{"formula": "CHNCl₄", "sg": "P-1, triclinic", "xc": "r2SCAN+D4", "calculated direct band gap [eV]": 3.31}
{"formula": "Mg₂FeH₆ (magnesium iron hydride)", "sg": "Fm-3m, cubic", "xc": "r²SCAN", "density [g/cm^3]": 2.85, "formation energy ΔEcp relative to the most competing phases [meV per atom]": -132, "cohesive energy [eV/atom]": 2.78, "experimental value": "density = 2.72 g/cm³"}
{"formula": "PaTaN₃", "sg": "Pnma, orthorhombic", "xc": "r²SCAN", "magnetization M [Bohr magnetons per atom]": 0.00}
{"formula": "TmMnGe", "sg": "Pnma, orthorhombic", "xc": "r²SCAN", "V/N [A^3/atom]": 19.1, "experimental value": "volume = 18.95 Å³/atom (diffraction)"}
{"formula": "Mg₂TiSiO₆", "sg": "R3, rhombohedral", "xc": "r²SCAN", "heat of formation [eV/atom]": -3.07}
{"formula": "GdPtSn", "sg": "F-43m, cubic", "case": "compare: structure", "xc": "RPBE", "RPBE equilibrium volume [A^3/atom]": 25.77, "RPBE formation energy [eV/atom]": -0.969, "largest atomic magnetic moment calculated with the RPBE functional [Bohr magnetons]": 7.03}
{"formula": "Ba4Ag3Ge20", "sg": "Pm-3n", "xc": "r²SCAN", "calculated bandgap [eV]": 0.00}
{"formula": "Rb₂MgPb", "sg": "Cmcm, orthorhombic", "xc": "r²SCAN", "density [g/cm^3]": 3.77, "cohesive energy [eV/atom]": 1.73}
{"formula": "CsMnF₅", "sg": "Pnma, orthorhombic", "xc": "r2SCAN+U", "V/N [A^3/atom]": 17.4}
{"formula": "NaVCl₃", "sg": "Cmcm, orthorhombic", "xc": "r2SCAN+U+rVV10", "density [g/cm^3]": 2.49, "formation energy ΔEcp relative to the most competing phases [meV per atom]": 128}
{"formula": "Cs₂Cu₂TiSe₄", "sg": "P4₂/mcm, tetragonal", "xc": "PBE", "magnetization M [Bohr magnetons per atom]": 0.00}
{"formula": "ZrNF (zirconium nitride fluoride)", "sg": "P3m1, trigonal", "xc": "rev-vdW-DF2", "magnetization M [Bohr magnetons per atom]": 0.00}